Simulation summary

GW (G0W0 from r²SCAN) predicts that orthorhombic NaLaC₂O₆ [Pmc2₁, #26] has a calculated energy band gap of 7.98 eV.
HSE predicts that cubic RuSrRa₂O₆ [Fm-3m, #225] has a calculated energy band gap of 1.11 eV.
G0W0 from r²SCAN predicts that gamma-copper(I) iodide (on the r2SCAN+rVV10 structure) has a calculated energy band gap of 2.97 eV. Measurements on CuI (F-43m) find a band gap of 3.1 eV (approximate value).
GW (G0W0 from r²SCAN) gives tetragonal copper thiophosphate [I-42m, #121] a calculated energy band gap of 2.03 eV.
HSE gives triclinic Nb₂GdO₆ [P-1, #2] a calculated energy band gap of 1.28 eV.
HSE gives orthorhombic MnAg₃F₈ [C222, #21] a calculated energy band gap of 0.12 eV.
GW (G0W0 from HSE06) predicts that orthorhombic PtK₂As₂ [Cmcm, #63] has a calculated energy band gap of 1.16 eV.
r²SCAN predicts that tetragonal AgSr₃Ba₄ [P4/mmm, #123] has a calculated energy band gap of 0.00 eV.
HSE gives Ba5P3 [C2/m] a calculated energy band gap of 0.22 eV.
HSE gives triclinic VMgO₃ [P-1, #2] a calculated energy band gap of 3.00 eV.
HSE gives trigonal FeCu₂Rb₃Cl₉ [P-3m1, #164] a calculated energy band gap of 0.11 eV.
HSE predicts that rhombohedral PtSr₃NaO₆ [R-3c, #167] has a calculated energy band gap of 0.64 eV.
GW (G0W0 from r²SCAN) predicts that monoclinic W₂InCuO₈ [C2/c, #15] has a calculated energy band gap of 1.16 eV.
HSE predicts that rhombohedral InPtBa₂O₆ [R-3m, #166] has a calculated energy band gap of 0.63 eV.
HSE predicts that orthorhombic Am₂YO₆ [Immm, #71] has a calculated energy band gap of 0.49 eV.
HSE gives monoclinic PdNiI₄ [C2/m, #12] a calculated energy band gap of 0.66 eV.
r²SCAN predicts that tetragonal Mn₄CrTi₅ [P4/mmm, #123] has a calculated energy band gap of 0.00 eV.
G0W0 from HSE06 predicts that double perovskite lanthanum magnesium titanate (on the r2SCAN structure) has a calculated energy band gap of 5.65 eV.
HSE predicts that monoclinic V₂NaCs₃Cl₉ [C2/m, #12] has a calculated energy band gap of 0.54 eV.
HSE gives cubic PtLaRa₂O₆ [Fm-3m, #225] a calculated energy band gap of 0.66 eV.
GW (G0W0 from r²SCAN) gives monoclinic Cd₂K₂O₃ [P2₁/c, #14] a calculated energy band gap of 2.29 eV.
G0W0 from HSE06 gives hexagonal CuLa₃GeSe₇ [P6₃, #173] (on the r2SCAN+rVV10 structure) a calculated energy band gap of 2.59 eV. In experiments on CuLa3GeSe7 (P63), the band gap is 2.0 eV (hexagonal, approximate value).
r²SCAN+rVV10 gives monoclinic HgCsN [C2/m, #12] a calculated energy band gap of 0.00 eV.
G0W0 from r²SCAN, plus r²SCAN's shift by spin-orbit coupling gives LuN [Fm-3m] (on the r2SCAN structure) a calculated energy band gap of 0.87 eV. As measured, it has a band gap of 1.6 eV (rock-salt).
G0W0 from PBE gives seligmannite CuPbAsS₃ (on the r2SCAN structure) a calculated energy band gap of 1.74 eV. In the lab, it shows a band gap of 1.33 eV (295 K).
r²SCAN+rVV10 predicts that triclinic Ag₂Cl₁₃ [P-1, #2] has a calculated energy band gap of 0.07 eV.
HSE predicts that a substitutionally disordered alloy of Mg₀.₇₅Cu₀.₂₅WO₄ [P2/c, #13] has a calculated energy band gap of 3.41 eV.
HSE predicts that monoclinic Fe₂BaTlCl₈ [C2/m, #12] has a calculated energy band gap of 0.25 eV.
GW (G0W0 from r²SCAN) predicts that cubic platinum diarsenide [Pa-3, #205] has a calculated energy band gap of 0.49 eV. In the lab, it shows a band gap of 0.55 eV.
GW (G0W0 from HSE06) predicts that AgIn3As2S2 [P-4m2] has a calculated energy band gap of 0.97 eV.
G0W0 from r²SCAN gives tetragonal K₂CeP₂O₈ [I4₁/amd, #141] (on the r2SCAN structure) a calculated energy band gap of 3.74 eV. Experiment gives K2CeP2O8 (P21/c) a band gap of 2.46 eV (optical absorption).
HSE predicts that LiMnTeO6 [P312] has a calculated energy band gap of 0.23 eV.